Calculated properties

Q: What does HSE12s+SOC give for MgNb₂O₆ (C2/m, No. 12) (remark: doubtful: the cells may differ in a second way, such as a distortion that only some of them made, so their differences needn't come from the stated change)?
A: The computed Eg^dir is 5.960 eV.
Experimentally, MgNb2O6 (Pbcn) has an optical gap of 4.2 eV (single crystal, 15 K, optical absorption edge).

Q: What does DFT (PBEsol) give for Al₅N₂As₃ (R3m, No. 160) (keeping the Al₅N₂P₃ lattice)?
A: The computed VBM–CBM gap is 0.0 eV.

Task: estimate the HSE06 hybrid DFT result for LiScAuAl (F-43m, No. 216).
Answer: lowest q = 0 optical phonon frequency ν_opt (minus sign if imaginary) 176.2 cm⁻¹

Q: What does DFT-LDA give for InGa₃AsSb₃ (P3m1, No. 156)?
A: The cell volume per atom is 28 Å³ per atom.

Task: estimate the MACE-MPA-0 (machine-learned potential) result for CrIr₃ (Pm-3m, No. 221) (remark: without LO-TO splitting).
Answer: highest-frequency Γ mode without LO–TO splitting 183 cm⁻¹

Task: estimate the MACE-MPA-0 (machine-learned potential) result for ZrTiGe (P-62m, No. 189).
Answer: bulk modulus B0 141 GPa

Task: estimate the HSE06 hybrid DFT result for Co₄Al₃Si (Im-3m, No. 229) (remark: doubtful).
Answer: cell volume per atom 11 Å³ per atom

Q: What does r2SCAN meta-GGA give for TiNi₆In (P4/mmm, No. 123)?
A: The cell volume per atom is 12 Å³ per atom.

Q: What does r2SCAN meta-GGA give for LiBiTi₂O₆ (P4mm, No. 99) (remark: doubtful)?
A: The electron effective mass m* is 1.09 m₀.

Q: What does PET-OMat-S (machine-learned potential) give for Ca₂Zn₂S₃Se (Pm, No. 6) (remark: without LO-TO splitting)?
A: The highest-frequency Γ mode without LO–TO splitting is 300 cm⁻¹.

Q: What does DFT-LDA give for ZrTiZn₄ (F-43m, No. 216)?
A: The DOS near EF (about ±0.2 eV) is 0.907 states/eV per atom, the spin polarization near EF is -33.36 % and the largest on-site spin moment is 0.718 Bohr magnetons.

Q: What does r2SCAN meta-GGA give for HfZr2Al (P4/mmm) (remark: without LO-TO splitting)?
A: The highest-frequency Γ mode without LO–TO splitting is 251 cm⁻¹.

Q: What does HSE06 hybrid DFT give for CaIn2SnO6 (R3) (at 9 GPa)?
A: The lowest q = 0 optical phonon frequency ν_opt (minus sign if imaginary) is 143.0 cm⁻¹.

Task: estimate the MS2 result for ZrAuCu₂ (Pmm2, No. 25) (keeping the ZrAuAg₂ lattice).
Answer: DOS near EF (about ±0.2 eV) 0.603 states/eV per atom and Fermi velocity averaged over the Fermi surface 4.701 10⁵ m/s

Q: What does r2SCAN meta-GGA give for Ga₂Al₂P₃Sb (C2, No. 5) (1.5 GPa)?
A: The lowest q = 0 optical phonon frequency ν_opt (minus sign if imaginary) is 96.04 cm⁻¹.

Q: What does HISS give for CdHg2Te3 (I-4m2)?
A: The computed Eg^dir is 0.670 eV.